BaPdSe2O6 (C2/c)
functional: HSE06
theoretical band gap: 3.39 eV
experiment: band gap 2.15 eV (powder, diffuse reflectance absorption edge)

Ba2CuAu (No. 194), +0.75% uniaxial strain along [1-100]
functional: PBEsol
theoretical band gap: 0.00 eV

Mg2SiS4 (No. 227)
functional: HSE06
theoretical band gap: 2.25 eV

Be3HgZn2Te6 (No. 156)
functional: HSE06
theoretical band gap: 1.53 eV

anatase-type ZrO2, at 8 GPa
functional: N12
theoretical band gap: 4.14 eV
experiment: ZrO2 (phase not stated) at ambient pressure: band gap 5.8 eV (indirect)

Al3NPAs (No. 44), at 5 GPa
functional: SCAN
theoretical band gap: 0.89 eV

half-Heusler NbIrGe (F-43m)
functional: PBE0+SOC
theoretical band gap: 1.93 eV

rhombohedral Sb2Te3 (No. 166)
functional: r2SCAN+D4+SOC
remark: doubtful: the gap is so narrow that the bands may be crossed or inverted
theoretical band gap: 0.09 eV
experiment: band gap 0.3 eV (300 K)

FeRuB2 (Imm2)
functional: HSE06
theoretical band gap: 0.00 eV

Heusler TiFe2Sn (Fm-3m)
functional: BEEF-vdW
remark: doubtful: the gap is so narrow that the bands may be crossed or inverted
theoretical band gap: 0.06 eV

ordered Mg1.25Cd0.75C (No. 215)
functional: evGW0@r2SCAN
theoretical band gap: 0.57 eV

CuAu-ordered Ga0.5Al0.5As (No. 115)
functional: PBEsol+D3(BJ)
theoretical band gap: 1.10 eV

t-HfO2, -1.5% biaxial strain in the (110) plane
functional: B1WC
theoretical band gap: 6.09 eV
experiment: unstrained HfO2 (phase not stated): band gap 5.8 eV (approximate)

LaYAg2 (No. 225)
functional: HSE06
theoretical band gap: 0.00 eV

ordered Mo0.25W0.75O3 (No. 6), -0.8% biaxial strain in the (001) plane
functional: HSE06
remark: doubtful: two programs disagree under PBEsol
theoretical band gap: 2.75 eV

AlSiO3 (No. 162), on the lattice of InSiO3
functional: HSE06
theoretical band gap: 3.95 eV